DFT-r2SCAN gives Y4Pd3Pb4 (#146) a computed band gap of 0.00 eV.
DFT-HSE06 gives Cs3Ca2I2Br5 (I4/mmm) a computed band gap of 5.24 eV.
DFT-HSE06 predicts that ZnSnAsP (#24) has a computed band gap of 1.20 eV.
r2SCAN+rVV10 gives NiAuSn (#62) a computed band gap of 0.00 eV.
DFT-HSE06 gives montroydite (HgO) (Pnma) a computed band gap of 2.53 eV. Experiment gives HgO (Pnma) a band gap of 2.2 eV (at an unstated temperature).
DFT-HSE06 gives Cs2AgMnCl6 (I4/mmm) a computed band gap of 1.19 eV.
DFT-HSE06 predicts that KTe3O6F (#148) has a computed band gap of 4.44 eV.
DFT-HSE06 gives TlNbO4 (#13) a computed band gap of 3.56 eV.
DFT-HSE06 gives Pb4Ti2Sb2O13 (#44) a computed band gap of 2.28 eV.
DFT-HSE06 predicts that Th4Ge3N2 (#12) has a computed band gap of 0.00 eV.
r2SCAN+rVV10 gives Ag3SbSe2S2 (#5) a computed band gap of 0.54 eV.
rev-vdW-DF2 gives NiAs-type TiSb (P63/mmc) a computed band gap of 0.00 eV.